[r2SCAN] corundum-type V2O3 (R-3c), -3.6% biaxial strain in the (10-10) plane, other dimensions held: frequency of the lowest Γ-point optical mode (negative values denote imaginary frequencies) = 222.2 cm-1
[GAM] NaCdP (P63/mmc): frequency of the lowest Γ-point optical mode (negative values denote imaginary frequencies) = 36.93 cm-1
[BEEF-vdW] hexagonal tin iron germanide SnFe3Ge2 (#191), -1% [11-20] uniaxial strain: magnetization M = 0.83 μ_B/atom
[HSE06] cubic copper silicide Cu7Si (#225), -1% [110] uniaxial strain: mean atomic volume = 11.9 Å³/atom
[LDA] Zr2CO (R-3m): mean atomic volume = 12.1 Å³/atom
[LDA] hexagonal iron boride FeB2 (#191), fixed MoB2 cell: calculated bandgap = 0.00 eV
[optB88-vdW] trigonal titanium vanadium aluminum carbide TiV5Al2C4 (#156): calculated bandgap = 0.00 eV
[HSEsol] 2H-MoTe2 (P63/mmc), +3% shear strain between [1-100] and [0001]: calculated direct band gap = 1.405 eV [measured: MoTe2 (P63/mmc): smallest direct gap 1.06 eV (roughly, as the A exciton's energy, at an unstated temperature, by spectroscopic ellipsometry, on exfoliated multilayer flakes)]
[PET-OMAD-S (machine-learned potential)] tetragonal Sr-Pt-Zn-Mg compound SrPt2ZnMg (#119) (remark: without LO-TO splitting): highest-frequency Γ mode without LO–TO splitting = 290 cm-1
[r2SCAN] rhombohedral NaGeAs (#160): mh* (harmonic average over directions) = 0.361 m₀
[SevenNet-0 (machine-learned potential)] rhombohedral Sr-Au-Cd compound SrAu2Cd (#166): frequency of the lowest Γ-point optical mode (negative values denote imaginary frequencies) = 44.63 cm-1
[rVV10] cubic Ti-Ir-Zn-Al compound TiIrZnAl (#216) (remark: doubtful: the gap is so narrow that the bands may be inverted): conduction-band effective mass = 1.24 m₀
[PBEsol] monoclinic SnCdLi2S3Se (#8): mean atomic volume = 23.0 Å³/atom
[PBEsol] TaMn4Rh (F-43m) (remark: doubtful: the average over energy may be far from the value at the Fermi level itself, and can even change the other way): near-Fermi-level density of states (DOS, window half-width ≈ 0.2 eV) = 0.976 states/eV per atom
[PBEsol] Cd2Zn3Se4Te (Imm2): frequency of the lowest Γ-point optical mode (negative values denote imaginary frequencies) = 33.20 cm-1
[MACE-MPA-0+D3(BJ) (machine-learned potential)] monoclinic copper aluminum selenide CuAlSe2 (#6), pressure: 0.5 GPa (remark: without LO-TO splitting): highest-frequency Γ mode without LO–TO splitting = 334 cm-1